DFT results

HSE06 run on zinc indium oxide (Zn2In2O5) (R3m) finished: atomic volume = 12.9 Å³/atom
r2SCAN run on Mn5FeCr6N12 (Cm) finished: atomic volume = 9.2 Å³/atom
r2SCAN run on ordered Ga0.5Al0.5O (Pna21) finished: atomic volume = 14.2 Å³/atom
r2SCANh run on TiGeO4 (P2/c) finished: atomic volume = 9.6 Å³/atom
r2SCAN+rVV10 run on Rb4CaY2HfO8 (Cmce) finished: atomic volume = 16.3 Å³/atom
r2SCAN+rVV10 run on cadmium telluride (CdTe) (P6422) finished: atomic volume = 30.9 Å³/atom; vs experiment: CdTe (F-43m): volume = 34.01 Å³/atom (diffraction)
r2SCAN+U run on yttrium copper oxide (YCuO2) (I41/amd) finished: atomic volume = 14.6 Å³/atom
r2SCAN+rVV10 run on strontium yttrium silicide (SrY3Si4) (Imm2) finished: atomic volume = 22.9 Å³/atom